Simulation summary

| formula | symmetry | system | method | remark | result | lab value |
|---|---|---|---|---|---|---|
| HfTi₂N₃ | I4/mmm, no. 139 | under biaxial strain of +1.2% in the (100) plane | TPSS | - | D(E) averaged from about 0.2 eV below to about 0.2 eV above EF 0.365 states/eV per atom | - |
| WTiS₂Te₂ | P6̄m2, no. 187 | P = 6 GPa | PBE+D3(BJ) | - | D(E) averaged from about 0.2 eV below to about 0.2 eV above EF 0.464 states/eV per atom; spin polarization P close to the Fermi level 18.28 %; highest spin magnetic moment among all atomic sites 0.291 μB | - |
| PdCo2Ni | Pmm2 | - | r2SCAN | - | D(E) averaged from about 0.2 eV below to about 0.2 eV above EF 0.981 states/eV per atom; ⟨vF⟩ 2.947 10⁵ m/s; spin polarization P close to the Fermi level -70.62 %; highest spin magnetic moment among all atomic sites 2.030 μB | - |
| RuCoIrSi₆ | I4mm, no. 107 | - | PBE | - | D(E) averaged from about 0.2 eV below to about 0.2 eV above EF 0.435 states/eV per atom | - |
| CuHfTiBi₃ | Pmm2, no. 25 | - | PBEsol | - | D(E) averaged from about 0.2 eV below to about 0.2 eV above EF 0.707 states/eV per atom | - |
| TaMoN₂ | P3̄m1, no. 164 | under biaxial strain of -1.6% in the (101̄0) plane | BLYP | - | D(E) averaged from about 0.2 eV below to about 0.2 eV above EF 0.422 states/eV per atom; ⟨vF⟩ 5.613 10⁵ m/s; strain energy per atom 11.26 meV/atom; average in-plane stress (tensile positive) -10.15 GPa | - |
| ReSnS₂Te₂ | P6̄m2, no. 187 | - | LDA | - | D(E) averaged from about 0.2 eV below to about 0.2 eV above EF 0.552 states/eV per atom; highest spin magnetic moment among all atomic sites 0.000 μB | - |
| PbSiBi2 | R3m | - | rev-vdW-DF2 | - | D(E) averaged from about 0.2 eV below to about 0.2 eV above EF 0.484 states/eV per atom; ⟨vF⟩ 6.640 10⁵ m/s | - |
| HfNbN₂ | P6̄m2, no. 187 | same cell size and shape as HfMoN₂ | LAK | - | D(E) averaged from about 0.2 eV below to about 0.2 eV above EF 0.473 states/eV per atom; ⟨vF⟩ 5.654 10⁵ m/s | - |
| ZrSi | P6₃/mmc, no. 194 | +1.6% (0001) biaxial strain, out-of-plane dimension fixed | PBEsol | doubtful: the k-mesh, or the interpolation on it, may be too coarse | D(E) averaged from about 0.2 eV below to about 0.2 eV above EF 0.363 states/eV per atom; ⟨vF⟩ 4.044 10⁵ m/s | - |
| Li2NbOsSe6 | R3 | - | LDA | - | D(E) averaged from about 0.2 eV below to about 0.2 eV above EF 0.670 states/eV per atom | - |
| AgCu₂AuSn₂ | I4mm, no. 107 | P = 4.5 GPa | PBE | - | D(E) averaged from about 0.2 eV below to about 0.2 eV above EF 0.295 states/eV per atom | - |
| rock-salt ZrN | - | - | WC | - | D(E) averaged from about 0.2 eV below to about 0.2 eV above EF 0.334 states/eV per atom; ⟨vF⟩ 10.17 10⁵ m/s; arithmetic mean of the Voigt and Reuss shear moduli 163.5 GPa; isotropic Young's modulus in the Voigt–Reuss–Hill (VRH) scheme 407.1 GPa; elastic tensor component C11 584.1 GPa; elastic tensor component C12 107.2 GPa | shear modulus = 153 GPa (rock salt, average shear modulus), Young's modulus = 510 GPa (fcc), C11 = 471 GPa (rock salt), C12 = 88 GPa (295 K, neutron scattering) |
| ReCl₆ | R3̄, no. 148 | P = 6 GPa | r2SCAN+rVV10 | - | D(E) averaged from about 0.2 eV below to about 0.2 eV above EF 0.390 states/eV per atom; spin polarization P close to the Fermi level 98.54 %; highest spin magnetic moment among all atomic sites 0.939 μB | - |
| half-Heusler MgCuBi | - | - | revPBE | - | D(E) averaged from about 0.2 eV below to about 0.2 eV above EF 0.191 states/eV per atom; ⟨vF⟩ 7.696 10⁵ m/s | - |
| SbVSe₄ | P6̄m2, no. 187 | - | LDA | - | D(E) averaged from about 0.2 eV below to about 0.2 eV above EF 0.476 states/eV per atom; spin polarization P close to the Fermi level -27.19 %; highest spin magnetic moment among all atomic sites 1.094 μB | - |
| Pt3Cd3Ge2 | Pmm2 | - | PBEsol | doubtful | D(E) averaged from about 0.2 eV below to about 0.2 eV above EF 0.300 states/eV per atom | - |
| PtCdSeTe | P4/mmm, no. 123 | - | PBEsol | - | D(E) averaged from about 0.2 eV below to about 0.2 eV above EF 0.396 states/eV per atom; ⟨vF⟩ 8.902 10⁵ m/s | - |
| TaHf₄C₂N₃ | R3̄m, no. 166 | under biaxial strain of +1.6% in the (0001) plane | PBEsol | - | D(E) averaged from about 0.2 eV below to about 0.2 eV above EF 0.285 states/eV per atom; strain energy per atom 9.052 meV/atom; average in-plane stress (tensile positive) 8.078 GPa | - |
| VNbO₄ | I4̄m2, no. 119 | - | PBEsol | - | D(E) averaged from about 0.2 eV below to about 0.2 eV above EF 0.579 states/eV per atom; spin polarization P close to the Fermi level 89.67 %; highest spin magnetic moment among all atomic sites 1.330 μB; energy per atom referenced to the P21/c structure 41.50 meV/atom | - |
| Ta₂NbGe₆ | C222, no. 21 | under biaxial strain of +1% in the (010) plane | WC | - | D(E) averaged from about 0.2 eV below to about 0.2 eV above EF 0.388 states/eV per atom | - |
| CoPdSi₂ | P2₁, no. 4 | +1.2% [100] uniaxial strain | PW91 | - | D(E) averaged from about 0.2 eV below to about 0.2 eV above EF 0.422 states/eV per atom | - |
| Li₃Ge₂ | P4/mbm, no. 127 | - | PBE | doubtful | D(E) averaged from about 0.2 eV below to about 0.2 eV above EF 0.218 states/eV per atom | - |
| Fe₂MnPt₃Ni₂ | Pmmm, no. 47 | - | TPSS | not the ground state | D(E) averaged from about 0.2 eV below to about 0.2 eV above EF 0.759 states/eV per atom; spin polarization P close to the Fermi level -39.80 %; highest spin magnetic moment among all atomic sites 3.327 μB | - |